Computed values

- Si2GeO6 [C2], +0.8% biaxial strain in the (010) plane: HSE06@PBE theoretical lowest direct band-gap energy E_dir 6.618 eV
- ZnS [F-43m], at 12 GPa: PBE+D3(BJ) theoretical lowest direct band-gap energy E_dir 2.753 eV; vs experiment: ZnS (β, F-43m) at ambient pressure: band gap = 3.6 eV (0 K)
- In8SeSTe6 [Cmm2, orthorhombic], +3% [001] uniaxial strain: SCAN theoretical lowest direct band-gap energy E_dir 0.360 eV
- ordered Hf0.5Zr0.5O2 [Pc, monoclinic], -2.4% [001] uniaxial strain: HSE theoretical lowest direct band-gap energy E_dir 5.890 eV
- demicheleite-(Br) (bismuth sulfobromide), +1.5% isotropic strain within the (100) plane: HSE06@PBE theoretical lowest direct band-gap energy E_dir 2.713 eV; vs experiment: BiSBr (Pnma): smallest direct gap = 2.25 eV (nanostructure, optical absorption)
- SnS2 (tin disulfide), isolated sheet, uniaxial ε = +2% along the shortest lattice translation: r2SCAN+D3(BJ) theoretical lowest direct band-gap energy E_dir 2.197 eV
- delta-gallium selenide [P6_3mc, hexagonal], -1.2% isotropic strain within the (0001) plane: HSE06@PBE theoretical lowest direct band-gap energy E_dir 1.871 eV; vs experiment: GaSe (P63mc): band gap = 3.5 eV (film, 1 layer, 77 K, scanning tunnelling spectroscopy)
- ordered In0.5Al0.5N [P3m1, trigonal], at p = 3 GPa: GW (G0W0 from PBE) theoretical lowest direct band-gap energy E_dir 1.800 eV; vs experiment: In0.5Al0.5N (alloy, wurtzite, P63mc): optical gap = 2.56 eV (film, sputtered on sapphire, degenerate n-type 10^20-10^21 cm-3, Burstein-Moss shifted)
- HgGe2Br6 [P-3m1, trigonal]: HSE theoretical lowest direct band-gap energy E_dir 2.609 eV
- cubic SrF2 [Fm-3m], +1% biaxial strain in the (001) plane: GGA-PBEsol theoretical lowest direct band-gap energy E_dir 6.628 eV
- K2PtC2 [P-3m1, trigonal]: LDA theoretical lowest direct band-gap energy E_dir 0.916 eV
- CaCo2S4 [Fd-3m]: HSE theoretical lowest direct band-gap energy E_dir 2.158 eV